formula, space group, case, functional, remark, result, experiment
cubic Nb4V4Ru4Al3Ga, P-43m, -, PET-OMat-S (machine-learned potential), -, cell volume per atom 15.3 Å³/atom, -
trigonal Hg3Zn5S6Te2, P3m1, -, r2SCAN+SOC, doubtful: it includes the strain energy of another functional's geometry, heat of formation -0.57 eV/atom, -
Ca2Ni2O5, P4/mmm, +2.4% biaxial strain in the (110) plane, HSEsol, -, elastic strain energy 12.23 meV/atom; mean in-plane stress (negative in compression) 7.474 GPa, -
half-Heusler TiNiSn, F-43m, -, r²SCAN, -, cell volume per atom 17.2 Å³/atom, volume = 17.44 Å³/atom (diffraction)